Simulation summary

compound	space group	case	method	remark	largest spin moment on one atom [μB]	expt.
triclinic NiTa<sub>2</sub>F<sub>12</sub>	P-1	freestanding sheet, 1-layer slab	r2SCAN	-	1.776	-
CaGa4O7	C2/c	Ru substituting for Ga (site 2 of 2), 1 in 16	LC-ωPBE	doubtful: differences from other cells or methods may come from unequal k-meshes, smearings or other settings	0.631	-
Rb2MnHgCl6	Fm-3m	(100) surface, 7.2 Å film	r²SCAN+rVV10	not the ground state; doubtful: the run may have ended in a false, metastable or unconverged electronic or spin state	3.119	-
tetragonal KNaSmTaO<sub>5</sub>	P4/nmm	-	CAM-B3LYP	-	4.905	-
Co2Mn3O8	C2/m	-	r²SCAN+rVV10	-	2.616	-
monoclinic sodium nickel oxide (NaNiO<sub>2</sub>)	P2<sub>1</sub>/c	(010) surface plane, slab thickness = 9.0 Å	r2SCAN	-	1.455	-
rock-salt magnesium selenide	-	point defect C<sub>Se</sub>, site fraction 1/27	r2SCAN	doubtful	1.220	-
CaMnF6	C2/m	(010) surface, 14.3 Å film	HSE06	-	2.648	-
RbK2OsO4	I-4m2	(100) surface, 6.3 Å film	HSE06	-	0.402	-
scheelite gadolinium niobate	-	(001) surface plane, slab thickness = 11.0 Å	N12	-	6.751	-
triclinic Ca<sub>2</sub>NiTe<sub>4</sub>O<sub>10</sub>Cl<sub>2</sub>	P-1	-	SOGGA	-	1.506	-
W4ReS9Te	Cm	-	HSE06+D3(BJ)	-	0.712	-
RbCoBiCl6	P312	(11-20) surface, 13.4 Å film	LDA	-	2.423	-
pyrochlore gadolinium iridate	-	neutral point defect O<sub>i</sub>, supercell of 44 atoms	HSE06	-	6.929	-
4Hb-tantalum disulfide	P6<sub>3</sub>/mmc	point defect Gd<sub>Ta</sub> (site 2 of 2), Gd doping level: 6.25%	HSE06+D3(BJ)	-	7.026	-
triclinic MoSCl<sub>3</sub>	P-1	-	r²SCAN+D3(BJ)	-	0.763	-
rhombohedral LiNi<sub>2</sub>IO<sub>6</sub>	R3	neutral point defect Va<sub>I</sub>, supercell of 40 atoms	r2SCAN	doubtful	1.694	-
trigonal Mo<sub>3</sub>VSeTe<sub>7</sub>	P3m1	-	LDA	doubtful: the moment doesn't fit the electron count, so bands are partly filled on this k-mesh	1.153	-
Mn2Cr3AlSe8	R-3m	-	HSE06	-	4.465	-
double perovskite La2NiO6Ru	-	-	BEEF-vdW	-	1.511	-
Ag2Cu2TeO6	-	(010) film, about 9 Å thick (on the ordered crystal's own axes), with Zn for the outermost Cu	HSE06	-	0.740	-
rhombohedral calcium iodide (CaI<sub>2</sub>)	R-3m	point defect Se<sub>I</sub>, site fraction 1/24	r2SCAN	doubtful: differences from other cells or methods may come from unequal k-meshes, smearings or other settings	0.651	-
tetragonal Sr<sub>2</sub>MnAsO<sub>6</sub>	I4/m	-	r2SCAN	-	3.414	-
rutile titanium dioxide	-	point defect Sr<sub>Ti</sub>, site fraction 1/16	EV93	-	0.003	-
manganese tungstate (MnWO4)	Cmcm	-	r²SCAN+rVV10	not the ground state	4.308	MnWO4 (P2/c): ordered moment = 4.42 μB (for Mn)
orthorhombic RuIn<sub>2</sub>BiO<sub>8</sub>	Cmmm	-	HISS	doubtful: a missing or small moment may come from starting with too little spin, or none	0.719	-
orthorhombic BaCo<sub>2</sub>S<sub>3</sub>	Cmcm	point defect Cl<sub>S</sub> (4-fold site), site fraction 1/12	r²SCAN+rVV10	-	2.083	-
ilmenite nickel titanate	R-3	-	LDA	not the ground state	1.485	ordered moment = 2.25 μB (powder, for Ni, neutron diffraction)
rutile SnO2	P42/mnm	Ru substituting for Sn, 1 in 8	r2SCAN	doubtful	1.311	-
tetragonal MnBiO<sub>4</sub>	I4<sub>1</sub>/amd	-	LDA	-	1.763	-
monoclinic VSn<sub>4</sub>Se<sub>10</sub>	C2/m	freestanding sheet, 1-layer slab	HSE06+D3(BJ)	-	1.739	-
K3HWOS4	Pmn2_1	point defect P_S (site 2 of 3), 1-in-16 replacement	r2SCAN	doubtful: two programs disagree under PBEsol	0.115	-